Calculated properties

Q: What does PBEsol give for Si3C [P3m1]?
A: The cell volume per atom is 14.4 Å3/atom.

Task: estimate the PBE result for SnPbSi4Ge6 [C2].
Answer: cell volume per atom 24.9 Å3/atom

Task: estimate the PBEsol result for the V-Fe-Bi compound VFeBi [F-43m].
Answer: cell volume per atom 16.7 Å3/atom

Task: estimate the MACE-MPA-0+D3(BJ) (machine-learned potential) result for α-Ga2O3.
Answer: cell volume per atom 9.8 Å3/atom
Measurements on Ga2O3 (C2/m) find a volume of 10.44 Å³/atom (273 K, diffraction).